| formula | space group | case | theory | volume [Å³ per atom] | lab value |
|---|---|---|---|---|---|
| α-TiAu | - | (001)-plane biaxial strain: +1% | LDA | 16.2 | unstrained TiAu (Pm-3m): volume 17.23 Å³/atom (diffraction) |
| orthorhombic Au1 Bi1 Cs2 | Cmcm | (001)-plane biaxial strain: +3% | HSE06 | 46.7 | - |
| tetragonal ordered Ga0.8Al0.2P | I-4m2 | - | PET-OMat-S (machine-learned potential) | 20.9 | - |
| rhombohedral F6 In1 Li2 Na1 | R3 | - | SevenNet-0 (machine-learned potential) | 12.4 | - |
| orthorhombic Mg1 Pb2 Se3 | Immm | (001)-plane biaxial strain: +1% | r2SCAN | 27.0 | - |
| cubic Co5 Zr1 | F-43m | uniaxial strain ε = -3.6% along [111] | PBEsol | 11.9 | - |
| trigonal Ag1 Sb1 Sn1 | P3m1 | (0001)-plane biaxial strain: +0.5% | PET-OMAD-S (machine-learned potential) | 24.3 | - |
| tetragonal Ag1 Pd2 Sn1 | P4/mmm | - | WC | 16.5 | - |
| V2Os | P-3m1 | - | PBEsol | 13.2 | - |
| trigonal ordered Sn0.5Ge0.125Si0.375 | P3m1 | at a pressure of 3 GPa | PET-OMAD-S (machine-learned potential) | 25.6 | - |
| cubic Cl6 Cs2 Th1 | Fm-3m | - | PET-OMat-S+D3(BJ) (machine-learned potential) | 34.6 | Cl6 Cs2 Th1 (P-3m1): volume 33.68 Å³/atom (diffraction) |
| orthorhombic Ta7 V1 | Pmmm | (100)-plane biaxial strain: +0.8% | PBEsol | 17.3 | - |
| tetragonal Ga4 Ge1 Sb2 Se1 | I-42m | - | PET-MAD-S 1.6 (machine-learned potential) | 26.4 | - |
| tetragonal Ca1 Mg1 Sb1 | I4/mmm | uniaxial strain ε = -1% along [001] | r2SCAN | 26.6 | - |
| rhombohedral As4 Ga7 P2 Sb1 | R3m | - | r2SCAN | 22.8 | - |
| monoclinic Al4 As1 N1 P2 | Pm | - | r2SCAN | 17.9 | - |
| trigonal Ga1 In5 Sb6 | P3m1 | - | r2SCAN | 34.2 | - |
| hexagonal ordered Mg0.875Zn0.125 | P-6m2 | uniaxial strain ε = -1% along [1-100] | SevenNet-0 (machine-learned potential) | 21.7 | - |
| monoclinic Al2 S2 Se3 | Cm | uniaxial strain ε = +2% along [010] | PET-OMAD-S+D3(BJ) (machine-learned potential) | 20.9 | - |
| orthorhombic CTe2 (carbon ditelluride) | Pnma | - | HSE06+D3 | 38.2 | - |
| hexagonal Na2 Nb1 S4 V1 | P-6m2 | - | PBEsol | 16.8 | - |
| rhombohedral As4 Ga4 Hg1 S1 | R3m | (10-10)-plane biaxial strain: -1.2% | PET-OMat-S (machine-learned potential) | 24.0 | - |
| SnY4S7 | P-3m1 | - | rev-vdW-DF2 | 25.1 | - |
| Pb2Ag2Bi2Se3S3 | Pm | - | r2SCAN | 26.4 | - |
| tetragonal Ca3 O7 W2 | I4/mmm | - | PBEsol | 12.5 | - |
| monoclinic C4H6O4 | P21/c | - | rVV10 | 9.1 | volume 8.58 Å³/atom (120 K, diffraction) |
| rhombohedral Co2 Pd1 Si4 | R-3m | - | PBEsol | 13.2 | - |
| CsPbCO3H | P-6m2 | - | PET-OMat-S (machine-learned potential) | 18.5 | - |
| orthorhombic C4 Cr1 Mo2 W1 | Imm2 | Imm2 atomic arrangement with 44% mixed pairs | MACE-MPA-0 (machine-learned potential) | 9.9 | - |
| Zn4SSe3 | Pc | - | r2SCAN | 21.9 | - |
| tetragonal F6 Pb2 Zn1 | I4/mmm | - | SevenNet-l3i5 (machine-learned potential) | 14.6 | - |
| triclinic Cd2 Mg1 Y2 Zn2 | P-1 | - | r2SCAN | 22.1 | - |